Within PET-MAD, the ThPtZn(210) surface (Pnma) is found to have a non-dissociative CH₄ adsorption energy for structures optimised and evaluated with a machine-learning interatomic potential of -0.46 eV.
Si: the Si(001) surface with 1 B and 3 Ge added, and 1 Si removed, structure 0b4522 was studied in our DFT code (PBEsol), where its energy relative to the initial configuration equals -1.98 eV.
Within VASP (PBEsol), silicon doped with 7×10¹³ cm⁻³ of boron at a strain of +0.36% is found to have a dopant ionization energy of 35.5 meV, an RMS radius of 2.98 nm and a freeze-out temperature of 50.8 K.
As measured, Rb2MoO4 (C2/m) has a volume of 20.24 Å³/atom (diffraction). Within r2SCAN meta-GGA, rubidium molybdate (P2₁/c) is found to have a V/N of 20.5 Å³ per atom.
Within r2SCAN+rVV10, CdAu2I4 (I41/a) is found to have a density of 6.53 g cm⁻³, a decomposition energy (negative if stable) of 38 meV per atom and a cohesion energy of 2.40 eV per atom.
Within VASP (PBE), Rh/Rh(100) at 600 K and 0.5 ML/s is found to have an activation energy for terrace diffusion of 0.800 eV, a total barrier for downward step crossing of 1.03 eV, a log10 of the island density in cm⁻² of 12.41, an exposed seed area fraction after 1 ML of deposition of 29.4 % and an atoms entering the seed layer via the exchange mechanism of 0.0 %.
MoS₂–WS₂ alloy (10% WS₂) doped with Ta to 10^20.7 cm⁻³, grown at 1100 °C, anion share 0.75 and a hydrogen partial pressure of 10^−2 bar, with a post-growth anneal at 500 °C was studied in HSE06 defect energies with mass action (remark: hydrogen from H2 or its compound with the anion, whichever gives it the lower chemical potential), where its log₁₀(p/cm⁻³) equals 20.70, its log10 of the solid solubility limit in atoms/cm³ equals 20.78 and its supersaturation Δμ equals -0.0591 eV.
Si(110) covered with 1 atomic planes of ZnS and topped with Rh was studied in our DFT code (r2SCAN), where its n-type barrier height φBn equals 1.09 eV.